How well do first-principles methods describe LaZn3As3 (Pnma)?

Volume. Experiment gives 21.41 Å³/atom (296 K, diffraction). Calculations give 21.36 Å³/atom with DFT (r2SCAN), 21.35 Å³/atom with r2SCANh, 20.82 Å³/atom with HSEsol, 21.05 Å³/atom with r2SCAN+rVV10 and 21.1 Å³/atom with r2SCAN+D4.